| compound | space group | case | functional | remark | result | experimental value |
|---|---|---|---|---|---|---|
| LaIr<sub>3</sub> | R-3m | - | DFT (r2SCAN) | - | total magnetic moment per atom 0.00 μB/atom | - |
| MgCuP | Pnma | - | DFT (r2SCAN) | - | calculated minimum direct energy gap 1.08 eV | - |
| VOF<sub>2</sub>·H<sub>2</sub>O | Imm2 | - | r²SCAN+rVV10 | - | volume 10.9 Å^3/atom | - |
| KTaS3 | Cc | - | r²SCANh | - | heat of formation -1.34 eV per atom | - |
| FeOsO<sub>4</sub> | P312 | - | r²SCAN+U | - | volume 10.3 Å^3/atom | - |
| Cs<sub>3</sub>CoFeO<sub>5</sub> | Cmc2<sub>1</sub> | - | r²SCAN+U | - | volume 21.4 Å^3/atom | - |
| FeNiSi | P63/mmc | - | r²SCAN+rVV10 | - | D<sub>calc</sub> 7.13 g/cm3; cohesive energy (E<sub>coh</sub>) 5.24 eV per atom; DOS at the Fermi level 0.485 per eV per atom | - |
| VO2(B) | C2/m | double counting: fixed, kelvin: 600 | PBEsol+DMFT at 600 K with a fixed double counting | - | percentage of magnetic-ion-derived states at the poorer edge of the DMFT gap E<sub>g</sub>, reported as 0 if E<sub>g</sub> is zero or set by a wide band 0.0 % | - |
| CuPN2 | I-42d | - | hybrid DFT (HSE06) | - | calculated minimum direct energy gap 3.66 eV | - |
| Dy<sub>3</sub>Tl<sub>2</sub> | P4/mbm | - | DFT-PBE | - | D<sub>calc</sub> 10.20 g/cm3; decomposition energy (negative if stable) 53 meV atom⁻¹; DOS at the Fermi level 1.01 per eV per atom | - |
| LiScPtSi | F-43m | - | DFT (r2SCAN) | - | heat of formation -0.98 eV per atom | - |
| NaMn<sub>4</sub>O<sub>8</sub> | P2 | - | r²SCAN+U | - | heat of formation -1.92 eV per atom | - |
| Ba<sub>2</sub>Ga<sub>3</sub>SiH<sub>3</sub> | P3m1 | - | DFT (r2SCAN) | - | volume 19.0 Å^3/atom | - |
| As<sub>2</sub>PoTe<sub>2</sub> | C2/m | - | r²SCAN+rVV10 | the crystal is unstable | −ΔE<sub>rxn</sub> for O<sub>2</sub> uptake 4.38 eV per molecule | - |
| cubic EuNbO<sub>3</sub> | - | - | DFT-PBE | - | volume 13.3 Å^3/atom | EuNbO3 (Imma): volume 12.92 Å³/atom (90 K, diffraction) |
| Li2ScTl | Fm-3m | - | DFT (r2SCAN) | - | calculated E<sub>g</sub> 0.00 eV | - |
| PdZr<sub>2</sub>S<sub>4</sub> | P-3m1 | - | r²SCAN+rVV10 | - | volume 20.7 Å^3/atom | - |
| KNiRuO<sub>4</sub> | P-1 | transition: Curie | DFT (r2SCAN) | - | energy cost of spin disorder 53 meV per spin; ratio of spin-disordered to spin-ordered local moment magnitude 104 %; pressure change ΔP induced by magnetic disorder 0.5 GPa | - |
| yttrium(III) telluride | R-3m | - | r²SCAN+rVV10 | - | heat of formation -1.61 eV per atom | - |
| potassium bismuth sulfide | I4<sub>1</sub>/amd | - | HSE06+D3 | - | volume 25.1 Å^3/atom | KBiS2 (R-3m): volume 27.18 Å³/atom (293 K, diffraction) |
| WTc<sub>2</sub>Si | Fm-3m | - | hybrid DFT (HSE06) | - | calculated E<sub>g</sub> 0.00 eV | - |
| LiCo2F8 | P-1 | - | r²SCAN+U | - | volume 11.6 Å^3/atom | - |
| MgCuGe | P4/nmm | - | DFT-PBE | - | bulk modulus K 74 GPa | - |
| UCuAsN | P4/nmm | - | DFT (r2SCAN) | - | total magnetic moment per atom 0.27 μB/atom | - |